[GGA-PBEsol] yttrium nickel borocarbide in #139, -1% equibiaxial strain in (001): c-axis resistivity–mean free path product = 10.35 10⁻¹⁶ Ω m², ΔE vs. the undeformed cell = 2.167 meV/atom, average of the two in-plane principal stresses (tension taken as positive) = -3.179 GPa
[r²SCAN] RuTi in #221, constrained to the HfRu lattice: calculated energy gap = 0.0 eV [experiment: unstrained RuTi (B2, Pm-3m): band gap = 0 eV (a metal, no gap)]
[r²SCAN] B2 CuPd in #221, +3% (110) biaxial strain, out-of-plane dimension fixed: calculated energy gap = 0.0 eV [experiment: unstrained CuPd (Pm-3m): band gap = 0 eV (metallic, no gap)]
[GW (G₀W₀@PBE)] Be₂MgN₂ in #164: calculated energy gap = 5.6 eV